Calculated properties

When a freestanding sheet of silver monoiodide is calculated with PBE, the ionization energy is 5.74 eV.

When niobium oxydiiodide (space group No. 5) (under uniaxial strain of -1% in the [001] direction) is calculated with PBE+D3(BJ) (remark: without LO-TO splitting), the highest zone-center phonon frequency is 423 cm-1. In the lab, unstrained NbOI2 (C2) shows a highest zone-centre phonon of 612 cm⁻¹ (Raman).

We ran r²SCAN+D4 on CuHFCl (space group No. 160) and found that its volume is 16.9 Å³/atom.

We ran PBE on ordered NiGe0.5Si0.5 (space group No. 31) ((010)-plane biaxial strain: -2%) and found that its density of states within about 0.2 eV of the Fermi level is 0.309 states/eV per atom, its energy relative to the unstrained cell is 6.704 meV/atom and its mean in-plane stress, positive in tension is -3.690 GPa.